Simulation summary

Ag$_{3}$TaTe$_{4}$ (P$\bar{4}$3m, cubic), temperature: 300 by Boltzmann equation in r²SCAN+rVV10 → average lattice thermal conductivity at 300 K from the Boltzmann transport equation with r2SCAN 2.24 W m-1 K-1, worst-direction phonon thermal conductivity k$_{ph}$ at 300 K (Boltzmann transport, r2SCAN) 2.24 W m-1 K-1, r2SCAN Boltzmann-transport lattice thermal conductivity anisotropy (highest/lowest direction) at 300 K 1.00, mean ratio of phonon line width to phonon frequency at 300 K (DFT-BTE, r2SCAN) 2.18 %, relative coherence contribution to the lattice thermal conductivity at 300 K (BTE, r2SCAN) 2.30 %
ScAsO$_{3}$ (R$\bar{3}$, rhombohedral), temperature: 300 by Boltzmann equation in r²SCAN+rVV10 → average lattice thermal conductivity at 300 K from the Boltzmann transport equation with r2SCAN 15.61 W m-1 K-1, average frequency-normalised phonon broadening at 300 K from r2SCAN including dispersion interactions 1.7 %, relative coherence contribution to the lattice thermal conductivity at 300 K (BTE, r2SCAN) 1.64 %
LaAlTeO$_{6}$ (P312, trigonal), temperature: 300 by Boltzmann equation in r²SCAN → average lattice thermal conductivity at 300 K from the Boltzmann transport equation with r2SCAN 8.29 W m-1 K-1, r2SCAN phonon thermal conductivity κ$_{ph}$ in the direction of poorest heat conduction at 300 K 7.24 W m-1 K-1, κ$_{ph}$ anisotropy (most conductive over least conductive direction) at T = 300 K in r2SCAN 1.2, mean relative phonon linewidth at 300 K (r2SCAN) 1.1 %, relative coherence contribution to the lattice thermal conductivity at 300 K (BTE, r2SCAN) 2.22 %
YGa(BO$_{3}$)$_{2}$ (R$\bar{3}$, rhombohedral), temperature: 300, grain: 20 by Boltzmann equation in r²SCAN → average lattice thermal conductivity at 300 K from the Boltzmann transport equation with r2SCAN 10.03 W m-1 K-1, worst-direction phonon thermal conductivity k$_{ph}$ at 300 K (Boltzmann transport, r2SCAN) 9.58 W m-1 K-1, r2SCAN Boltzmann-transport lattice thermal conductivity anisotropy (highest/lowest direction) at 300 K 1.07, mean ratio of phonon line width to phonon frequency at 300 K (DFT-BTE, r2SCAN) 1.68 %, relative coherence contribution to the lattice thermal conductivity at 300 K (BTE, r2SCAN) 3.65 %, r²SCAN κ$_{l}$,avg at T = 300 K and grain size d = 20 nm 4 W m-1 K-1
LiAlSi$_{3}$As$_{4}$ (Pmc2$_{1}$, orthorhombic), temperature: 300 by Boltzmann equation in r²SCAN+rVV10 → average lattice thermal conductivity at 300 K from the Boltzmann transport equation with r2SCAN 8.42 W m-1 K-1, κ$_{lat}$ along the lowest-conductivity axis (T = 300 K, r2SCAN+rVV10) 1.02 W m-1 K-1, ratio of the largest to the smallest principal lattice thermal conductivity at 300 K in r2SCAN with van der Waals interactions 12.8, average frequency-normalised phonon broadening at 300 K from r2SCAN including dispersion interactions 1.7 %, relative coherence contribution to the lattice thermal conductivity at 300 K (BTE, r2SCAN) 1.63 %
AlSiSe (R-3m), temperature: 300 by Boltzmann equation in r²SCAN+rVV10 → average lattice thermal conductivity at 300 K from the Boltzmann transport equation with r2SCAN 25.73 W m-1 K-1, worst-direction phonon thermal conductivity k$_{ph}$ at 300 K (Boltzmann transport, r2SCAN) 2.32 W m-1 K-1, ratio of the largest to the smallest principal lattice thermal conductivity at 300 K in r2SCAN with van der Waals interactions 16.1, average frequency-normalised phonon broadening at 300 K from r2SCAN including dispersion interactions 0.5 %, relative coherence contribution to the lattice thermal conductivity at 300 K (BTE, r2SCAN) 0.34 %
AlCr(BO$_{3}$)$_{2}$ (C2/m, monoclinic), temperature: 300, grain: 20 by Boltzmann equation in r²SCAN (remark: without scattering by spins) → average lattice thermal conductivity at 300 K from the Boltzmann transport equation with r2SCAN 35.00 W m-1 K-1, worst-direction phonon thermal conductivity k$_{ph}$ at 300 K (Boltzmann transport, r2SCAN) 27.01 W m-1 K-1, r2SCAN Boltzmann-transport lattice thermal conductivity anisotropy (highest/lowest direction) at 300 K 1.64, r²SCAN κ$_{l}$,avg at T = 300 K and grain size d = 20 nm 10.9 W m-1 K-1
SnS (P213), temperature: 300 by Boltzmann equation in r²SCAN+rVV10 → average lattice thermal conductivity at 300 K from the Boltzmann transport equation with r2SCAN 2.50 W m-1 K-1, worst-direction phonon thermal conductivity k$_{ph}$ at 300 K (Boltzmann transport, r2SCAN) 2.50 W m-1 K-1, r2SCAN Boltzmann-transport lattice thermal conductivity anisotropy (highest/lowest direction) at 300 K 1.00, mean ratio of phonon line width to phonon frequency at 300 K (DFT-BTE, r2SCAN) 2.24 %, relative coherence contribution to the lattice thermal conductivity at 300 K (BTE, r2SCAN) 3.78 % [experimental value: SnS (Pnma): thermal conductivity = 1.23 W/(m K) (polycrystal, 295 K, less the electrons' part, laser flash)]
Ag2ZnSiTe4 (I-42m), temperature: 300 by Boltzmann equation in r²SCAN+rVV10 → average lattice thermal conductivity at 300 K from the Boltzmann transport equation with r2SCAN 1.23 W m-1 K-1, worst-direction phonon thermal conductivity k$_{ph}$ at 300 K (Boltzmann transport, r2SCAN) 0.92 W m-1 K-1, r2SCAN Boltzmann-transport lattice thermal conductivity anisotropy (highest/lowest direction) at 300 K 1.51, mean ratio of phonon line width to phonon frequency at 300 K (DFT-BTE, r2SCAN) 4.05 %, relative coherence contribution to the lattice thermal conductivity at 300 K (BTE, r2SCAN) 8.69 %
B2OS2 (Cmc21), temperature: 300, grain: 20 by Boltzmann equation in r²SCAN → average lattice thermal conductivity at 300 K from the Boltzmann transport equation with r2SCAN 34.65 W m-1 K-1, worst-direction phonon thermal conductivity k$_{ph}$ at 300 K (Boltzmann transport, r2SCAN) 30.96 W m-1 K-1, r2SCAN Boltzmann-transport lattice thermal conductivity anisotropy (highest/lowest direction) at 300 K 1.21, mean ratio of phonon line width to phonon frequency at 300 K (DFT-BTE, r2SCAN) 0.61 %, relative coherence contribution to the lattice thermal conductivity at 300 K (BTE, r2SCAN) 0.87 %, r²SCAN κ$_{l}$,avg at T = 300 K and grain size d = 20 nm 9.3 W m-1 K-1
CuHg2GaTe4 (I-4), temperature: 300 by Boltzmann equation in r²SCAN+rVV10 (remark: without scattering by electrons) → average lattice thermal conductivity at 300 K from the Boltzmann transport equation with r2SCAN 1.28 W m-1 K-1, worst-direction phonon thermal conductivity k$_{ph}$ at 300 K (Boltzmann transport, r2SCAN) 1.28 W m-1 K-1, r2SCAN Boltzmann-transport lattice thermal conductivity anisotropy (highest/lowest direction) at 300 K 1.01
LaGeAsO$_{6}$ (P312, trigonal), temperature: 300 by Boltzmann equation in r²SCAN → average lattice thermal conductivity at 300 K from the Boltzmann transport equation with r2SCAN 10.10 W m-1 K-1, r2SCAN phonon thermal conductivity κ$_{ph}$ in the direction of poorest heat conduction at 300 K 7.70 W m-1 K-1, r2SCAN Boltzmann-transport lattice thermal conductivity anisotropy (highest/lowest direction) at 300 K 1.47, mean ratio of phonon line width to phonon frequency at 300 K (DFT-BTE, r2SCAN) 1.18 %, relative coherence contribution to the lattice thermal conductivity at 300 K (BTE, r2SCAN) 2.85 %
Cu$_{3}$HgZn$_{2}$GaSiTe$_{8}$ (P$\bar{4}$, tetragonal), temperature: 300 by Boltzmann equation in r²SCAN → average lattice thermal conductivity at 300 K from the Boltzmann transport equation with r2SCAN 2.91 W m-1 K-1, worst-direction phonon thermal conductivity k$_{ph}$ at 300 K (Boltzmann transport, r2SCAN) 2.63 W m-1 K-1, r2SCAN Boltzmann-transport lattice thermal conductivity anisotropy (highest/lowest direction) at 300 K 1.16, mean ratio of phonon line width to phonon frequency at 300 K (DFT-BTE, r2SCAN) 1.62 %, relative coherence contribution to the lattice thermal conductivity at 300 K (BTE, r2SCAN) 3.67 %
sphalerite-type CdTe, temperature: 300 by Boltzmann equation in r²SCAN+rVV10 → average lattice thermal conductivity at 300 K from the Boltzmann transport equation with r2SCAN 5.49 W m-1 K-1, worst-direction phonon thermal conductivity k$_{ph}$ at 300 K (Boltzmann transport, r2SCAN) 5.49 W m-1 K-1, r2SCAN Boltzmann-transport lattice thermal conductivity anisotropy (highest/lowest direction) at 300 K 1.00, average frequency-normalised phonon broadening at 300 K from r2SCAN including dispersion interactions 2.7 %, relative coherence contribution to the lattice thermal conductivity at 300 K (BTE, r2SCAN) 1.62 % [experimental value: thermal conductivity = 7.5 W/(m K) (300 K)]
Mg$_{2}$ZnO$_{3}$ (P$\bar{3}$m1, trigonal), temperature: 300, grain: 20 by Boltzmann equation in r²SCAN → average lattice thermal conductivity at 300 K from the Boltzmann transport equation with r2SCAN 12.28 W m-1 K-1, worst-direction phonon thermal conductivity k$_{ph}$ at 300 K (Boltzmann transport, r2SCAN) 8.75 W m-1 K-1, r2SCAN Boltzmann-transport lattice thermal conductivity anisotropy (highest/lowest direction) at 300 K 1.61, mean ratio of phonon line width to phonon frequency at 300 K (DFT-BTE, r2SCAN) 1.96 %, relative coherence contribution to the lattice thermal conductivity at 300 K (BTE, r2SCAN) 4.05 %, r²SCAN κ$_{l}$,avg at T = 300 K and grain size d = 20 nm 6.4 W m-1 K-1
beta-Ge$_{3}$N$_{4}$ (P6$_{3}$/m, hexagonal), temperature: 300 by Boltzmann equation in r²SCAN → average lattice thermal conductivity at 300 K from the Boltzmann transport equation with r2SCAN 59.12 W m-1 K-1, r2SCAN phonon thermal conductivity κ$_{ph}$ in the direction of poorest heat conduction at 300 K 37.03 W m-1 K-1, κ$_{ph}$ anisotropy (most conductive over least conductive direction) at T = 300 K in r2SCAN 2.8, mean relative phonon linewidth at 300 K (r2SCAN) 0.2 %, relative coherence contribution to the lattice thermal conductivity at 300 K (BTE, r2SCAN) 0.32 %
BeAl$_{2}$O$_{4}$ (Pnma, orthorhombic), temperature: 300 by Boltzmann equation in r²SCAN → average lattice thermal conductivity at 300 K from the Boltzmann transport equation with r2SCAN 28.78 W m-1 K-1, worst-direction phonon thermal conductivity k$_{ph}$ at 300 K (Boltzmann transport, r2SCAN) 20.65 W m-1 K-1, r2SCAN Boltzmann-transport lattice thermal conductivity anisotropy (highest/lowest direction) at 300 K 1.69, mean ratio of phonon line width to phonon frequency at 300 K (DFT-BTE, r2SCAN) 0.63 %, relative coherence contribution to the lattice thermal conductivity at 300 K (BTE, r2SCAN) 2.56 % [experimental value: thermal conductivity = 0.23 W/(cm K) (olivine, single crystal)]
YSi$_{8}$O (R$\bar{3}$m, rhombohedral), temperature: 300 by Boltzmann equation in r²SCAN → average lattice thermal conductivity at 300 K from the Boltzmann transport equation with r2SCAN 31.41 W m-1 K-1, r2SCAN phonon thermal conductivity κ$_{ph}$ in the direction of poorest heat conduction at 300 K 13.91 W m-1 K-1, κ$_{ph}$ anisotropy (most conductive over least conductive direction) at T = 300 K in r2SCAN 2.9, mean relative phonon linewidth at 300 K (r2SCAN) 0.6 %, relative coherence contribution to the lattice thermal conductivity at 300 K (BTE, r2SCAN) 1.41 %
Ge$_{4}$Se (Immm, orthorhombic), temperature: 300 by Boltzmann equation in r²SCAN (remark: without scattering by electrons) → average lattice thermal conductivity at 300 K from the Boltzmann transport equation with r2SCAN 10.17 W m-1 K-1, r2SCAN phonon thermal conductivity κ$_{ph}$ in the direction of poorest heat conduction at 300 K 4.81 W m-1 K-1, κ$_{ph}$ anisotropy (most conductive over least conductive direction) at T = 300 K in r2SCAN 3.5
Y3AlPo6 (Cmc21), temperature: 300 by Boltzmann equation in r²SCAN → average lattice thermal conductivity at 300 K from the Boltzmann transport equation with r2SCAN 1.09 W m-1 K-1, worst-direction phonon thermal conductivity k$_{ph}$ at 300 K (Boltzmann transport, r2SCAN) 0.91 W m-1 K-1, r2SCAN Boltzmann-transport lattice thermal conductivity anisotropy (highest/lowest direction) at 300 K 1.30, mean ratio of phonon line width to phonon frequency at 300 K (DFT-BTE, r2SCAN) 2.20 %, relative coherence contribution to the lattice thermal conductivity at 300 K (BTE, r2SCAN) 9.23 %
GaSiSe (R$\bar{3}$m, rhombohedral), temperature: 300 by Boltzmann equation in r²SCAN+rVV10 → average lattice thermal conductivity at 300 K from the Boltzmann transport equation with r2SCAN 23.09 W m-1 K-1, worst-direction phonon thermal conductivity k$_{ph}$ at 300 K (Boltzmann transport, r2SCAN) 2.06 W m-1 K-1, ratio of the largest to the smallest principal lattice thermal conductivity at 300 K in r2SCAN with van der Waals interactions 16.3, average frequency-normalised phonon broadening at 300 K from r2SCAN including dispersion interactions 0.6 %, relative coherence contribution to the lattice thermal conductivity at 300 K (BTE, r2SCAN) 0.00 %
YScTe2Se2 (P-1), temperature: 300 by Boltzmann equation in r²SCAN → average lattice thermal conductivity at 300 K from the Boltzmann transport equation with r2SCAN 1.30 W m-1 K-1, worst-direction phonon thermal conductivity k$_{ph}$ at 300 K (Boltzmann transport, r2SCAN) 0.91 W m-1 K-1, r2SCAN Boltzmann-transport lattice thermal conductivity anisotropy (highest/lowest direction) at 300 K 1.72, mean ratio of phonon line width to phonon frequency at 300 K (DFT-BTE, r2SCAN) 3.09 %, relative coherence contribution to the lattice thermal conductivity at 300 K (BTE, r2SCAN) 13.84 %
MgBe$_{2}$S$_{3}$ (I$\bar{4}$m2, tetragonal), temperature: 300, grain: 20 by Boltzmann equation in r²SCAN → average lattice thermal conductivity at 300 K from the Boltzmann transport equation with r2SCAN 34.06 W m-1 K-1, worst-direction phonon thermal conductivity k$_{ph}$ at 300 K (Boltzmann transport, r2SCAN) 22.01 W m-1 K-1, r2SCAN Boltzmann-transport lattice thermal conductivity anisotropy (highest/lowest direction) at 300 K 1.82, mean ratio of phonon line width to phonon frequency at 300 K (DFT-BTE, r2SCAN) 0.62 %, relative coherence contribution to the lattice thermal conductivity at 300 K (BTE, r2SCAN) 0.35 %, r²SCAN κ$_{l}$,avg at T = 300 K and grain size d = 20 nm 8.8 W m-1 K-1
Li$_{2}$ScMgPbBi (R3m, rhombohedral), temperature: 300, grain: 50 by Boltzmann equation in r²SCAN → average lattice thermal conductivity at 300 K from the Boltzmann transport equation with r2SCAN 10.28 W m-1 K-1, worst-direction phonon thermal conductivity k$_{ph}$ at 300 K (Boltzmann transport, r2SCAN) 8.58 W m-1 K-1, r2SCAN Boltzmann-transport lattice thermal conductivity anisotropy (highest/lowest direction) at 300 K 1.30, mean ratio of phonon line width to phonon frequency at 300 K (DFT-BTE, r2SCAN) 0.85 %, relative coherence contribution to the lattice thermal conductivity at 300 K (BTE, r2SCAN) 0.57 %, r²SCAN κ$_{l}$,avg at T = 300 K and grain size d = 50 nm 3.4 W m-1 K-1
SnO$_{2}$ (C2/m, monoclinic), temperature: 300 by Boltzmann equation in r²SCAN → average lattice thermal conductivity at 300 K from the Boltzmann transport equation with r2SCAN 26.32 W m-1 K-1, r2SCAN phonon thermal conductivity κ$_{ph}$ in the direction of poorest heat conduction at 300 K 16.21 W m-1 K-1, κ$_{ph}$ anisotropy (most conductive over least conductive direction) at T = 300 K in r2SCAN 2.7, mean relative phonon linewidth at 300 K (r2SCAN) 0.7 %, relative coherence contribution to the lattice thermal conductivity at 300 K (BTE, r2SCAN) 1.55 % [experimental value: SnO2 (P42/mnm): thermal conductivity = 30.4 W/(m K) (328 K)]
ScSiSe$_{3}$ (R$\bar{3}$, rhombohedral), temperature: 300 by Boltzmann equation in r²SCAN+rVV10 → average lattice thermal conductivity at 300 K from the Boltzmann transport equation with r2SCAN 7.85 W m-1 K-1, worst-direction phonon thermal conductivity k$_{ph}$ at 300 K (Boltzmann transport, r2SCAN) 1.64 W m-1 K-1, r2SCAN Boltzmann-transport lattice thermal conductivity anisotropy (highest/lowest direction) at 300 K 6.67, mean ratio of phonon line width to phonon frequency at 300 K (DFT-BTE, r2SCAN) 0.91 %, relative coherence contribution to the lattice thermal conductivity at 300 K (BTE, r2SCAN) 1.54 %
BaAgScTe$_{3}$ (Cmcm, orthorhombic), temperature: 300 by Boltzmann equation in r²SCAN → average lattice thermal conductivity at 300 K from the Boltzmann transport equation with r2SCAN 1.03 W m-1 K-1, worst-direction phonon thermal conductivity k$_{ph}$ at 300 K (Boltzmann transport, r2SCAN) 0.74 W m-1 K-1, r2SCAN Boltzmann-transport lattice thermal conductivity anisotropy (highest/lowest direction) at 300 K 2.02, mean ratio of phonon line width to phonon frequency at 300 K (DFT-BTE, r2SCAN) 4.10 %, relative coherence contribution to the lattice thermal conductivity at 300 K (BTE, r2SCAN) 13.34 %
TiSn$_{2}$O$_{6}$ (P4$_{2}$/mnm, tetragonal), temperature: 300 by Boltzmann equation in r²SCAN → average lattice thermal conductivity at 300 K from the Boltzmann transport equation with r2SCAN 18.78 W m-1 K-1, r2SCAN phonon thermal conductivity κ$_{ph}$ in the direction of poorest heat conduction at 300 K 17.6 W m-1 K-1, r2SCAN Boltzmann-transport lattice thermal conductivity anisotropy (highest/lowest direction) at 300 K 1.20, mean ratio of phonon line width to phonon frequency at 300 K (DFT-BTE, r2SCAN) 1.40 %, relative coherence contribution to the lattice thermal conductivity at 300 K (BTE, r2SCAN) 3.00 %
RaBaCe$_{2}$As$_{4}$ (Imma, orthorhombic), temperature: 300 by Boltzmann equation in r²SCAN+rVV10 → average lattice thermal conductivity at 300 K from the Boltzmann transport equation with r2SCAN 4.05 W m-1 K-1, worst-direction phonon thermal conductivity k$_{ph}$ at 300 K (Boltzmann transport, r2SCAN) 3.89 W m-1 K-1, r2SCAN Boltzmann-transport lattice thermal conductivity anisotropy (highest/lowest direction) at 300 K 1.08, mean ratio of phonon line width to phonon frequency at 300 K (DFT-BTE, r2SCAN) 0.90 %, relative coherence contribution to the lattice thermal conductivity at 300 K (BTE, r2SCAN) 3.64 %
Sr2SbI (R-3m), temperature: 300 by Boltzmann equation in r²SCAN+rVV10 → average lattice thermal conductivity at 300 K from the Boltzmann transport equation with r2SCAN 1.22 W m-1 K-1, worst-direction phonon thermal conductivity k$_{ph}$ at 300 K (Boltzmann transport, r2SCAN) 1.02 W m-1 K-1, r2SCAN Boltzmann-transport lattice thermal conductivity anisotropy (highest/lowest direction) at 300 K 1.30, mean ratio of phonon line width to phonon frequency at 300 K (DFT-BTE, r2SCAN) 2.75 %, relative coherence contribution to the lattice thermal conductivity at 300 K (BTE, r2SCAN) 5.45 %
alpha-LaB$_{3}$O$_{6}$, temperature: 300 by Boltzmann equation in r²SCAN → average lattice thermal conductivity at 300 K from the Boltzmann transport equation with r2SCAN 5.68 W m-1 K-1, r2SCAN phonon thermal conductivity κ$_{ph}$ in the direction of poorest heat conduction at 300 K 3.40 W m-1 K-1, κ$_{ph}$ anisotropy (most conductive over least conductive direction) at T = 300 K in r2SCAN 3, mean relative phonon linewidth at 300 K (r2SCAN) 1.7 %, relative coherence contribution to the lattice thermal conductivity at 300 K (BTE, r2SCAN) 7.53 %
Tm2TeS2 (Immm), temperature: 300 by Boltzmann equation in r²SCAN+rVV10 → average lattice thermal conductivity at 300 K from the Boltzmann transport equation with r2SCAN 4.37 W m-1 K-1, worst-direction phonon thermal conductivity k$_{ph}$ at 300 K (Boltzmann transport, r2SCAN) 2.59 W m-1 K-1, r2SCAN Boltzmann-transport lattice thermal conductivity anisotropy (highest/lowest direction) at 300 K 2.18, average frequency-normalised phonon broadening at 300 K from r2SCAN including dispersion interactions 4.5 %, relative coherence contribution to the lattice thermal conductivity at 300 K (BTE, r2SCAN) 1.86 %